Calculated properties

crystal	symmetry	case	functional	volume per atom [Å³ per atom]	measured
C15 Co2Nb	Fd-3m, no. 227	under biaxial strain of +1.5% in the (001) plane	PET-OMat-S (machine-learned potential)	12.9	unstrained Co2Nb (Fd-3m): volume = 12.95 Å³/atom (diffraction)
PtK2H4	I4/mmm, no. 139	-	r²SCAN+rVV10	17.7	-
Al5Cu3	Pm, no. 6	-	EAM (force field)	13.5	-
ScYN2	P4/mmm, no. 123	-	PBE	13.3	-
Zn5S4Se	Cm, no. 8	-	MACE-MPA-0 (machine-learned potential)	20.9	-
Sn3TeSe5	P3m1, no. 156	-	LDA	25.7	-
Ta6GeSi	Pm-3, no. 200	under biaxial strain of +2% in the (001) plane	PBEsol	17.0	-
GaInN2	Cm, no. 8	-4.5% strain applied along the [001] axis	PET-MAD-S 1.6 (machine-learned potential)	13.1	-
NiPtCoFe	Pmmm, no. 47	-	PBEsol	11.9	-
stishovite (SiO2)	-	-	WC	7.9	volume = 7.77 Å³/atom (diffraction)
Sr2ZrTiO6	P4/mmm	-	PET-MAD-S 1.6 (machine-learned potential)	13.1	-
Hf3Nb3Si2	R32	-	PBEsol	17.5	-
TaFeLaKO6	F-43m, no. 216	-	PBEsol	12.3	-
La2I3Br3	P-6, no. 174	under biaxial strain of -1% in the (11-20) plane	PBEsol	33.4	-
GeSnSSe	R3m, no. 160	-	optB88-vdW	25.6	-
Janus SnSSe	P3m1	-	r²SCAN+rVV10	24.6	-